DFT-PBE run on GaAlO3 (space group R-3) finished: mean atomic volume = 9.4 Å³ per atom
rigid-ion Morse (force field) run on gamma-nickel(II) orthosilicate finished: mean atomic volume = 9.5 Å³ per atom; vs measured: volume = 9.30 Å³/atom (293 K, diffraction)
PET-OMAD-S (machine-learned potential) run on GeSb₂Se₂Te₂ (space group R3̄m) finished: mean atomic volume = 26.3 Å³ per atom
PET-OMat-S (machine-learned potential) run on Hf2TiCN2 (space group I4/mmm) finished: mean atomic volume = 11.3 Å³ per atom
PET-OMAD-S (machine-learned potential) run on YScIn2Al2N6 (space group C2) finished: mean atomic volume = 11.3 Å³ per atom
PET-OMat-S (machine-learned potential) run on indium (space group I4/mmm) finished: mean atomic volume = 27.5 Å³ per atom; vs measured: volume = 26.14 Å³/atom (diffraction)
DFT-PBEsol run on Ti₂BiLiO₆ (space group R3) finished: mean atomic volume = 11.3 Å³ per atom
EAM (force field) run on Cu₂NiPt (space group Pmm2) finished: mean atomic volume = 11.8 Å³ per atom
DFT-PBE run on W3TaMo2B2P2 (space group Pm) finished: mean atomic volume = 13.3 Å³ per atom
DFT-PBE run on Li₃SbSe₃ (space group R3̄) finished: mean atomic volume = 23.8 Å³ per atom
PET-OMat-S (machine-learned potential) run on half-Heusler NiHfSi finished: mean atomic volume = 16.0 Å³ per atom
DFT-PBE run on Ni₂Pt₄Si₃ (space group Amm2) finished: mean atomic volume = 13.6 Å³ per atom
DFT-PBEsol run on AgCo (space group P4/mmm) finished: mean atomic volume = 13.6 Å³ per atom
PET-OMat-S+D3(BJ) (machine-learned potential) run on trigonal tellurium (space group P3₁21) finished: mean atomic volume = 32.7 Å³ per atom; vs measured: volume = 33.77 Å³/atom (diffraction)
DFT-PBE run on D019 MoCo3 (space group P63/mmc) finished: mean atomic volume = 11.5 Å³ per atom; vs measured: volume = 11.69 Å³/atom (diffraction)
DFT-PBE run on SnGe (space group R-3m) finished: mean atomic volume = 30.2 Å³ per atom
PBE+D3(BJ) run on TiHfS₂Se₂ (space group Pm) finished: mean atomic volume = 21.1 Å³ per atom
DFT-PBEsol run on δ-Al₃Ni₂ (space group P3̄m1) finished: mean atomic volume = 13.5 Å³ per atom
PET-OMat-S (machine-learned potential) run on NiMnS₂ (space group R3̄m) finished: mean atomic volume = 14.5 Å³ per atom
SevenNet-l3i5 (machine-learned potential) run on ZnGeAsP (space group I2₁2₁2₁) finished: mean atomic volume = 21.9 Å³ per atom
PET-OMAD-S (machine-learned potential) run on YCu (space group Pm-3m) finished: mean atomic volume = 20.1 Å³ per atom
DFT-PBEsol run on NbTiO₄ (space group Cmmm) finished: mean atomic volume = 11.0 Å³ per atom
DFT-PBEsol run on Nb₂Zr₂Sr₂BaO₁₂ (space group R3m) finished: mean atomic volume = 14.0 Å³ per atom
DFT-PBEsol run on Rh₂Th (space group P6₃/mmc) finished: mean atomic volume = 18.4 Å³ per atom; vs measured: volume = 18.09 Å³/atom (diffraction)
PET-OMAD-S (machine-learned potential) run on GeMg2Se3 (space group P-3m1) finished: mean atomic volume = 20.9 Å³ per atom
MACE-MPA-0 (machine-learned potential) run on PdSeS (space group P2₁/c) (remark: doubtful: it relaxed to a cell whose proportions differ from the given one's by over 8%) finished: mean atomic volume = 23.4 Å³ per atom
rev-vdW-DF2 run on ordered MoS₁.₅Se₀.₅ (space group P2₁/m) finished: mean atomic volume = 18.6 Å³ per atom
DFT-PBEsol run on cobalt aluminide (space group R3̄m) finished: mean atomic volume = 12.0 Å³ per atom
DFT-PBE run on ordered Sc₀.₅Al₀.₅N (space group P4/mmm) finished: mean atomic volume = 10.2 Å³ per atom
MACE-MPA-0 (machine-learned potential) run on VTiGeSi₃ (space group C2) finished: mean atomic volume = 13.8 Å³ per atom
DFT-r2SCAN run on Ru₄GeB (space group P4mm) finished: mean atomic volume = 13.1 Å³ per atom
PET-MAD-S 1.6 (machine-learned potential) run on W₃TaSi₃Ge (space group Pmm2) finished: mean atomic volume = 15.0 Å³ per atom